{"formula": "ordered Si0.5Ge0.5", "sg": "Fmmm", "case": "at p = 1 GPa", "xc": "BEEF-vdW", "remark": "without LO-TO splitting", "highest zone-center phonon [cm-1]": 482, "expt.": "Si0.5Ge0.5 (diamond-type random alloy, Fd-3m): highest zone-centre phonon = 490 cm⁻¹ (film, 300 K, Raman scattering)"}